## orthorhombic W3CoB4 [Pmm2]
DFT (r2SCAN) results
shear modulus: 191.8 GPa
E: 485 GPa

## monoclinic PbS [P21/m]
DFT (r2SCAN) results
mass density: 4.21 g cm⁻³
energy relative to competing phases: 106 meV per atom
atomisation energy per atom: 3.45 eV per atom
expt.: PbS (Fm-3m): cohesive energy = 570 kJ/mol, or 2.95 eV per atom (heats of formation); PbS (cubic, Fm-3m): density = 7.5 g/cm³

## rhombohedral Na6Ga5As5O3 [R3m]
DFT (r2SCAN) results
mass density: 4.19 g cm⁻³
energy relative to competing phases: 21 meV per atom
atomisation energy per atom: 3.28 eV per atom

## AgInTe2 [Pmc21]
r2SCAN+rVV10 results
mass density: 5.94 g cm⁻³
energy relative to competing phases: 9 meV per atom
atomisation energy per atom: 3.02 eV per atom
expt.: AgInTe2 (I-42d): cohesive energy = 2.68 eV per atom (mass spectrometry); AgInTe2 (chalcopyrite, I-42d): density = 6.12 g/cm³ (X-ray)

## alpha-B2O3 [P3121]
r2SCAN+rVV10 results
atomic volume: 8.9 Å3/atom
expt.: volume = 9.05 Å³/atom (diffraction)

## orthorhombic YZrTa2N4 [Pnnm]
the learned potential PET-MAD, at its own relaxed structure and not DFT's results
atomic volume predicted by a machine-learning interatomic potential: 11.73 Å3/atom
MLIP formation energy: -1.586 eV per atom
MLIP-predicted energy above the convex hull of competing phases: 42 meV per atom

## Gd3AlO6 [Cmc21]
DFT-PBE results
largest atomic magnetic moment: 6.80 μB
μ0M: 0.00 T
energy of the lowest non-ferromagnetic order relative to the ferromagnetic state: -6 meV per magnetic atom

## tetragonal Li2MnI4 [I-42m]
r2SCAN+rVV10 results
mass density: 3.91 g cm⁻³
energy relative to competing phases: 29 meV per atom
atomisation energy per atom: 2.89 eV per atom